Computed values

* Ir5ZrP (P4/mmm, tetragonal): vdW-DF3-opt2 DOS within ~0.2 eV of EF 0.489 states/eV per atom
* ZrHf3CN3 (Pm-3m, cubic), +0.8% biaxial strain in the (110) plane: DFT-LDA DOS within ~0.2 eV of EF 0.279 states/eV per atom
* CsCl-type FeCo, +2.4% biaxial strain in the (110) plane, other dimensions held: HISS DOS within ~0.2 eV of EF 0.128 states/eV per atom, spin polarization ratio near the Fermi energy 78.30 %, maximum local spin moment 3.441 μB, total energy per atom referenced to zero strain 17.63 meV per atom, average in-plane stress (tensile positive) 9.441 GPa; vs experiment: unstrained FeCo (Pm-3m): ordered moment 2.9 μB (for Fe)
* tetracobalt nitride (Pm-3m, cubic), -3% biaxial strain in the (111) plane: TASK DOS within ~0.2 eV of EF 0.828 states/eV per atom, spin polarization ratio near the Fermi energy -85.39 %, maximum local spin moment 2.049 μB; vs experiment: Co4N (Pm-3m): ordered moment 1.75 μB (film, for Co, 17 K, polarised neutron reflectivity at 0.5 T)
* Zr2Se (P6_3/mmc, hexagonal): DFT (PBEsol) DOS within ~0.2 eV of EF 0.534 states/eV per atom
* MoZrSi (Fmmm, orthorhombic): HSE06 hybrid DFT DOS within ~0.2 eV of EF 0.517 states/eV per atom
* Ta2NbC2 (R-3m, rhombohedral), on the lattice of NbV2C2: SG4 DOS within ~0.2 eV of EF 0.282 states/eV per atom
* Pd3GeSi2 (P4/mmm, tetragonal): r2SCAN meta-GGA DOS within ~0.2 eV of EF 0.367 states/eV per atom, direction-averaged ωp 6.229 eV, unscreened plasma energy in the basal plane 6.530 eV, ħω_p,c 5.577 eV, ⟨ρλ⟩ (orientational average) 10.33 10⁻¹⁶ Ω m², bulk resistivity × MFP, basal plane 9.501 10⁻¹⁶ Ω m²